Simulation summary

| crystal | space group | case | experiment | method | calculated smallest direct gap [eV] |
|---|---|---|---|---|---|
| CsCl-type CsBr | - | structure from r2SCAN with the rVV10 vdW correction | band gap 7.3 eV | G0W0@r2SCAN, plus r2SCAN's shift by spin-orbit coupling | 7.21 |
| KInS₂ | C2/c | structure from r2SCAN with the rVV10 vdW correction | - | B3LYP | 3.52 |
| karrooite (MgTi₂O₅) | Cmcm | geometry optimized with r2SCAN | band gap 3.6 eV (298 K) | DFT-HSE06 | 4.54 |
| CsMnBr3 | P63/mmc | - | - | PBE+D3 | 2.12 |
| perovskite KCuF₃ | I4/mcm | - | - | rVV10 | 0.33 |
| K₃NaSn₃Se₈ | P4/nbm | structure from r2SCAN with the rVV10 vdW correction | - | r2SCAN0 | 3.29 |
| LiGaSe2 | Pna21 | on the r2SCAN structure | band gap 3.3 eV (powder, diffuse reflectance) | DD-r2SCANH with spin-orbit coupling | 3.70 |
| chalcopyrite ZnSiP2 | I-42d | - | smallest direct gap 2.98 eV (chalcopyrite, A transition, pseudodirect material) | r2SCAN0 | 2.78 |
| rocksalt CaSe | - | structure from r2SCAN with the rVV10 vdW correction | smallest direct gap 4.9 eV (NaCl type, single crystal, 2 K, direct gap at X point) | HISS | 4.50 |
| Tl₂Hg₃Te₄ | C2/c | structure from r2SCAN with the rVV10 vdW correction | optical gap 0.9 eV (at an unstated temperature) | LC-ωPBE | 5.46 |
| scheelite-type BaWO₄ | I4₁/a | - | - | HSE06, corrected for spin-orbit coupling | 6.42 |
| TlBiTe₂ | R-3m | structure from r2SCAN with the rVV10 vdW correction | - | QSGW | 0.80 |
| BiO(IO₃) | Pca2₁ | - | - | r2SCAN+D3 | 3.09 |
| TlSe-type TlInTe₂ | - | - | - | DFT-HSE06 | 1.21 |
| demicheleite-(I) (BiSI) | - | - | smallest direct gap 1.63 eV (room-temperature photoluminescence peak) | r2SCANh | 2.70 |
| Ba₂YInTe₅ | Cmc2₁ | structure from r2SCAN with the rVV10 vdW correction | band gap 1.36 eV (powder, diffuse reflectance) | G0W0@PBE | 1.55 |
| Rb₂Zn₃(SeO₃)₄ | P2₁/c | - | - | PBE0 | 6.49 |
| Cs2Hg6S7 | P42nm | - | band gap 1.63 eV (tetragonal) | BLYP | 0.46 |
| VMoO₅ | P4/n | using the Hubbard-U-corrected r2SCAN-rVV10 structure | band gap 1.6 eV (photoacoustic spectroscopy) | HISS | 4.41 |
| IrAs3 | Im-3 | - | - | r2SCAN, corrected for spin-orbit coupling | 0.42 |
| Li₂In₂SiSe₆ | Cc | - | band gap 2.54 eV (powder) | PBE0 | 3.18 |
| CsB₃O₅ | P2₁2₁2₁ | - | optical gap 7.42 eV (absorption edge) | DFT-HSE06 | 7.08 |
| distorted-rutile NbO₂ | I4₁/a | - | - | revTPSS | 0.62 |
| MgB₄ | Pnma | - | - | r2SCAN0 | 1.83 |